At the GGA-PBE level, Co5Cu (space group P-6m2) (-1.5% biaxial strain in the (0001) plane) shows a near-Fermi-level density of states (DOS, window half-width ≈ 0.2 eV) of 0.880 states/eV per atom, a spin polarization ratio near the Fermi energy of -63.65 %, a largest local magnetic moment (spin contribution) of 1.598 μ_B, an E_strain of 7.090 meV/atom and an avg. in-plane stress (+ = tension) of -7.007 GPa.
According to GGA-PBE, NbO2 (space group Pbca) ((001)-plane biaxial strain: +2%) has an atomic volume of 11.2 Å3/atom. Experiment gives unstrained NbO2 (I41/a) a volume of 11.68 Å³/atom (diffraction).
At the GGA-PBE level, wurtzite ZnS ((0001)-plane biaxial strain: -2%) shows a static k value of 8.9. Experiment gives unstrained ZnS (F-43m) a static permittivity of 8.9 (300 K, oscillator fit to infrared reflectivity).
At the SevenNet-l3i5 (machine-learned potential) level, Cd7S3Se2Te2 (space group Imm2) (+0.5% biaxial strain in the (010) plane) shows an atomic volume of 30.0 Å3/atom.
According to GGA-PBEsol, PbAs2O6 (space group P-31m) (lattice parameters set to HgAs2O6 values) (remark: without LO-TO splitting) has a top zone-centre optical mode of 769 cm⁻¹.
At the MACE-MPA-0 (machine-learned potential) level, AuCu2Sn3 (space group Cm) ((001)-plane biaxial strain: +1.5%) shows an E_strain of 2.398 meV/atom and an avg. in-plane stress (+ = tension) of 1.194 GPa.
According to GGA-PBEsol, HfC (space group P63/mmc) has a near-Fermi-level density of states (DOS, window half-width ≈ 0.2 eV) of 0.090 states/eV per atom.
At the GGA-PBEsol level, CuAl3 (space group Pm-3m) shows a near-Fermi-level density of states (DOS, window half-width ≈ 0.2 eV) of 0.359 states/eV per atom, a mean Fermi speed of 12.04 10⁵ m/s, a Voigt–Reuss–Hill shear modulus of 39.52 GPa, an E_Hill of 104.9 GPa, an energy relative to the C2/m phase of 17.15 meV/atom and a νH of 0.327.
According to GGA-PBE, fluorite TiO2 (space group Fm-3m) has an atomic volume of 9.4 Å3/atom. Experimentally, TiO2 (P42/mnm) has a volume of 10.39 Å³/atom (diffraction).
At the GGA-PBE level, LaFeCrO4 (space group R3m) (lattice parameters set to LuFeCrO4 values) shows a net spin moment of 1.07 Bohr magnetons per atom.
According to GGA-PBE, ordered PtGe0.375Si0.625 (space group Pm) (uniaxial ε_[100] = +2%, ε⊥ = 0) has a calculated E_gap of 0.00 eV.
According to revPBE, Cd2HgSe3 (space group I-4m2) has a calculated E_gap of 0.00 eV.